DFT (LDA) predicts that the (100) surface of Sr2Cu2Zn (Immm) (4.2 Å film) (remark: doubtful) has a density of states within about 0.2 eV of the Fermi energy of 0.445 states/eV per atom.
DFT (r2SCAN) gives a (100)-oriented surface of V5Mo (Cmmm) (4.2 Å thick film) a density of states within about 0.2 eV of the Fermi energy of 1.527 states/eV per atom.
DFT-PBEsol gives the (10-10) surface of CaCuBi (P-62m) (18.6 Å film) a density of states within about 0.2 eV of the Fermi energy of 0.093 states/eV per atom.
MS-PBEl gives PrAgSb2 (P4/nmm) a density of states within about 0.2 eV of the Fermi energy of 0.475 states/eV per atom, a spin polarisation of the electronic states near the Fermi level of 34.85 % and a maximum local spin moment of 1.950 Bohr magnetons. In the lab, it shows an ordered moment of 2.95 μB (for Pr, give or take 0.1, at 1.4 K, by neutron diffraction, on a powder).
DFT (r2SCAN) gives a (001)-oriented surface of Y3Cu4Si2 (C2/m) (23.0 Å thick film) (remark: doubtful: the cells may differ in a second way, such as a distortion that only some of them made, so their differences needn't come from the stated change) a density of states within about 0.2 eV of the Fermi energy of 0.441 states/eV per atom.
hybrid DFT (HSE06) predicts that a (110)-oriented surface of FeCoNi3 (I4mm) (6.9 Å thick film) (remark: doubtful: the cells may be in different spin or electronic states, so their differences needn't come from the stated change) has a density of states within about 0.2 eV of the Fermi energy of 0.225 states/eV per atom, a spin polarisation of the electronic states near the Fermi level of -5.36 % and a maximum local spin moment of 3.333 Bohr magnetons.
DFT (r2SCAN) predicts that a (111)-oriented surface of Ni3Sb (Pm-3m) (6.4 Å thick film) (remark: doubtful: the average over energy may be far from the value at the Fermi level itself, and can even change the other way) has a density of states within about 0.2 eV of the Fermi energy of 0.778 states/eV per atom.
DFT-PBEsol predicts that a (100)-oriented surface of TiRh2Si (I4/mmm) (7.8 Å thick film) has a density of states within about 0.2 eV of the Fermi energy of 0.670 states/eV per atom.
DFT (LDA) predicts that a (100)-oriented surface of ZrAu2Al2 (P4/nmm) (6.1 Å thick film) has a density of states within about 0.2 eV of the Fermi energy of 0.655 states/eV per atom.
DFT-PBEsol gives the (100) surface of YMnPdSi2 (I-4m2) (6.0 Å film) a density of states within about 0.2 eV of the Fermi energy of 0.832 states/eV per atom, a spin polarisation of the electronic states near the Fermi level of -13.57 % and a maximum local spin moment of 3.091 Bohr magnetons.
BEEF-vdW predicts that Sc3Ru2Co (Cmmm) has a density of states within about 0.2 eV of the Fermi energy of 0.703 states/eV per atom.
MS-PBEl predicts that the (10-11) surface of Hf3N2 (R-3c) (6.8 Å film) has a density of states within about 0.2 eV of the Fermi energy of 0.578 states/eV per atom.